Simulation summary

## MoReC [P6₃mc]
r²SCAN results
shear modulus G: 153 GPa
Young's modulus of elasticity: 401 GPa

## Fe₃WO₆ [R3̄]
r2SCAN+U results
shear modulus G: 40 GPa
Young's modulus of elasticity: 110 GPa

## Na3Mg3Hf7TaN14 [R3]
GGA-PBEsol results
shear modulus G: 141 GPa
Young's modulus of elasticity: 339 GPa

## Mg₂Fe₂Tc₂O₉ [P3̄c1]
r²SCAN results
shear modulus G: 88 GPa
Young's modulus of elasticity: 229 GPa

## yttrium scandate (YScO₃) [Ibca]
r²SCAN results
shear modulus G: 74 GPa
Young's modulus of elasticity: 192 GPa

## N-melilite (Y₂Si₃O₃N₄)
r²SCAN results
shear modulus G: 102 GPa
Young's modulus of elasticity: 255 GPa

## dinickel trioxide (Ni₂O₃) [Fdd2]
r2SCAN+U results
shear modulus G: 91 GPa
Young's modulus of elasticity: 234 GPa

## V₂CS₂ [P3̄m1]
r²SCAN results
shear modulus G: 42 GPa
Young's modulus of elasticity: 101 GPa

## BaBe(BF₄)F₃ [P2₁]
r²SCAN results
shear modulus G: 19 GPa
Young's modulus of elasticity: 48 GPa

## Ba2Mn2Be2As2Te3 [I-4m2]
r2SCAN+rVV10 results
shear modulus G: 31 GPa
Young's modulus of elasticity: 78 GPa

## CsCuFe2Se3S [Pc]
r²SCAN results
shear modulus G: 12 GPa
Young's modulus of elasticity: 31 GPa

## dimolybdenum carbide (Mo₂C) [Pbcn]
r²SCAN results
shear modulus G: 155.8 GPa
Young's modulus of elasticity: 400 GPa
experiment: shear modulus = 139 GPa (ultrasonic pulse-echo), Young's modulus = 351 GPa (ultrasonic pulse-echo)

## VCoB₄ [P6/mmm]
r²SCAN results
shear modulus G: 170 GPa
Young's modulus of elasticity: 426 GPa

## PdTi₄N₃ [P6₃/mmc]
r²SCAN results
shear modulus G: 89.8 GPa
Young's modulus of elasticity: 239 GPa

## GaGe2Bi [R3m]
r²SCAN results
shear modulus G: 31 GPa
Young's modulus of elasticity: 77 GPa

## BaAgSb [P6₃/mmc]
r2SCAN+rVV10 results
shear modulus G: 30 GPa
Young's modulus of elasticity: 74 GPa

## Co₂Rh₄Be₂Al₃ [I4/mmm]
r²SCAN results
shear modulus G: 116 GPa
Young's modulus of elasticity: 293 GPa

## GaAlB₂O₆ [C2/c]
r²SCAN results
shear modulus G: 165 GPa
Young's modulus of elasticity: 407 GPa

## Fe₅Ir₇ [Cmmm]
r²SCAN results
shear modulus G: 135 GPa
Young's modulus of elasticity: 347 GPa

## Ca2RuTcO6 [P21/c]
r²SCAN results
shear modulus G: 86 GPa
Young's modulus of elasticity: 225 GPa

## MgHg₄Se₅ [I4̄m2]
r2SCAN+rVV10 results
shear modulus G: 13 GPa
Young's modulus of elasticity: 36 GPa

## FePd2Au [P4/mmm]
r²SCAN results
shear modulus G: 47 GPa
Young's modulus of elasticity: 128 GPa

## InSn3Sb [R-3m]
r2SCAN+rVV10 results
shear modulus G: 24 GPa
Young's modulus of elasticity: 60 GPa

## Mn₃Ti₂TcO₉ [P3c1]
r2SCAN+U results
shear modulus G: 79 GPa
Young's modulus of elasticity: 208 GPa

## CmCo2 [I41/amd]
r²SCAN results
shear modulus G: 32 GPa
Young's modulus of elasticity: 88 GPa

## Bi₂Sn₃Te₃ [Pm3̄m]
r2SCAN+rVV10 results
shear modulus G: 27 GPa
Young's modulus of elasticity: 70 GPa

## Cs₃Ba₂Be₃F₁₃ [P6₃/m]
r²SCAN results
shear modulus G: 16 GPa
Young's modulus of elasticity: 42 GPa

## Cd₂SeI₂ [P3̄m1]
r2SCAN+D4 results
shear modulus G: 12 GPa
Young's modulus of elasticity: 31 GPa

## NaMgSiF₇ [Imma]
r²SCAN results
shear modulus G: 35 GPa
Young's modulus of elasticity: 88 GPa

## Mn₄SnTe₂ [I4/mmm]
r2SCAN+rVV10 results
shear modulus G: 16 GPa
Young's modulus of elasticity: 40 GPa

## Ni₃MoO₆ [R3]
r2SCAN+U results
shear modulus G: 73 GPa
Young's modulus of elasticity: 191 GPa

## monoclinic arsenic(III) telluride
r2SCAN+rVV10 results
shear modulus G: 18 GPa
Young's modulus of elasticity: 45 GPa